DFT results

With MACE-MPA-0 (machine-learned potential), we obtain for AgCoAl in I4mm ((001)-plane biaxial strain: +1.5%) a V/N of 14.2 Å³ per atom. With GGA-PBE, we obtain for Ba2HfSnTe6 in P-3m1 (at 3 GPa) a calculated energy band gap of 0.00 eV. Calculations on Pd3PtSe4S4 in P-1 ((001)-plane biaxial strain: +3%) with GGA-PBEsol yield a direction-averaged in-plane stress σ_ip (positive for tension) of 3.595 GPa. With GGA-PBEsol, we obtain for PbSi7 in Pm a V/N of 21.9 Å³ per atom. Calculations on a sheet of Sb2Se3 with GGA-PBEsol yield an average in-plane Young's modulus Y_2D of 68.14 N/m. Calculations on Cu2PdSn in Fm-3m with WC yield an average DOS within approximately ±0.2 eV of the Fermi level of 0.325 states/eV per atom and a mean Fermi velocity ⟨v_F⟩ of 9.888 10⁵ m/s. In the lab, Cr (Im-3m) shows a bulk modulus of 200 GPa (bcc, powder, 300 K, XRD compression curve in DAC). Calculations on bcc chromium with optB88-vdW (remark: doubtful) yield a bulk modulus K of 275 GPa. With mBJ, we obtain for CdZn2S2Se in P3m1 (+1.2% biaxial strain in the (0001) plane) a hole effective mass (harmonic mean over directions) of 0.559 m0. With SevenNet-l3i5 (machine-learned potential), we obtain for Al2InGaO6 in R3 a formation enthalpy of -2.30 eV/atom. With GGA-PBEsol, we obtain for Al3P2As in P3m1 a V/N of 21.3 Å³ per atom. With GGA-PBE, we obtain for HfTaSe4 in P2/m ((100)-plane biaxial strain: -2.4%) an average DOS within approximately ±0.2 eV of the Fermi level of 0.356 states/eV per atom. Experimentally, NiAl3 (ε, Pnma) has a density of 3.95 g/cm³. With GGA-PBEsol, we obtain for nickel trialuminide in R-3m a lattice constant a of 2.816 Å, a unit-cell parameter c of 24.81 Å, a volumetric mass density of 4.082 g cm⁻³, an avg. NN distance r_NN of 2.536 Å, a distance from aluminum to the closest atom in its first coordination shell of 2.443 Å and a longest Al bond length in the first coordination shell of 2.827 Å. With PBE+D3(BJ), we obtain for CdI2-type tin diselenide (+1.5% strain applied along the [11-20] axis) an average lateral strain of -0.513 %. With EAM (force field), we obtain for NiAl5 in Amm2 (remark: doubtful: it relaxed to a cell whose proportions differ from the given one's by over 8%) a V/N of 16.1 Å³ per atom. With PET-OMat-S (machine-learned potential), we obtain for ZrWTi2N4 in P-3m1 a bulk modulus K of 264 GPa. Calculations on InGaSb2 in P3m1 (+4.5% shear, axes [11-20] and [1-100]) with r²SCAN yield an elastic strain energy of 5.130 meV atom⁻¹ and a σ_shear of 1.174 GPa. With GGA-PBEsol, we obtain for La2Ta2O9 in C2/m (remark: doubtful) an average DOS within approximately ±0.4 eV of the Fermi level of 0.117 states/eV per atom. With MACE-MPA-0+D3(BJ) (machine-learned potential), we obtain for Li2AgCl3 in Immm (+2.4% biaxial strain in the (100) plane, other dimensions held) an elastic strain energy of 5.863 meV atom⁻¹ and a direction-averaged in-plane stress σ_ip (positive for tension) of 2.025 GPa. Calculations on MoSiC2 in P3m1 (+3% uniaxial strain along [0001]) with DFT-LDA yield a V/N of 11.4 Å³ per atom. With PET-OMAD-S+D3(BJ) (machine-learned potential), we obtain for 6H-cadmium iodide in P-3m1 ((0001)-plane biaxial strain: -1.5%) an elastic strain energy of 2.349 meV atom⁻¹ and a direction-averaged in-plane stress σ_ip (positive for tension) of -0.806 GPa. Calculations on Hf2Nb2CN3 in Pm ((001)-plane biaxial strain: +0.75%) with GGA-PBEsol yield a V/N of 11.2 Å³ per atom. Calculations on Ni4Si3Ge in Pm ((010)-plane biaxial strain: -0.75%) with GGA-PBE yield a lattice constant a of 5.211 Å, a length of lattice vector b of 3.409 Å, a unit-cell parameter c of 5.650 Å, a volumetric mass density of 6.481 g cm⁻³, an avg. NN distance r_NN of 2.300 Å and a distance from silicon to the closest atom in its first coordination shell of 2.277 Å. With DFT-LDA, we obtain for CdCl2 in R-3m (-0.75% biaxial strain in the (0001) plane) a lowest q = 0 optical phonon frequency ν_opt (minus sign if imaginary) of 136.3 cm-1. With GGA-PBE, we obtain for rhombohedral La2MnCoO6 a volumetric mass density of 6.856 g cm⁻³, an avg. NN distance r_NN of 2.039 Å, a lattice constant a of 5.555 Å, a unit-cell parameter c of 13.26 Å and a mean distance d_avg of the 6 nearest atoms from the Co site of 2.027 Å. With GW (G0W0 from PBE), we obtain for Hf2TiO6 in P-3m1 a calculated energy band gap of 3.36 eV. Calculations on MnCd3O4 in P4/mmm with PBE+U yield an average DOS within approximately ±0.4 eV of the Fermi level of 0.033 states/eV per atom and a largest on-site spin moment of 4.548 μB. Calculations on BeFeNi2 in P4/mmm ((001)-plane biaxial strain: +2.25%) with PET-OMat-S (machine-learned potential) yield a V/N of 10.2 Å³ per atom. With GGA-PBEsol, we obtain for HfTiNbN3 in I4mm (+3% biaxial strain in (110), no Poisson relaxation) an avg. NN distance r_NN of 2.160 Å, a distance from titanium to the closest atom in its first coordination shell of 2.148 Å and a longest Ti bond length in the first coordination shell of 2.395 Å. Calculations on a 2D sheet of ZrSSe (lattice fixed to that of SnSSe) with GGA-PBE yield an avg. NN distance r_NN of 2.625 Å, a height difference Δz between the highest and lowest atoms of 2.989 Å and a mean distance d_avg of the 6 nearest atoms from the Zr site of 2.649 Å. With GGA-PBEsol, we obtain for pyrite-type CdS2 in Pa-3 (+3% uniaxial strain along [111], other dimensions held) (remark: doubtful) a relative permittivity ε_r (electronic contribution, averaged over directions) of 8.058 and a n_∞ (orientational average) of 2.839. Calculations on Ga4PAs3 in Pmm2 with GGA-PBEsol yield a formation enthalpy of -0.33 eV/atom. With DFT-LDA, we obtain for a sheet of MoTe2 a calculated lowest direct bandgap of 1.250 eV.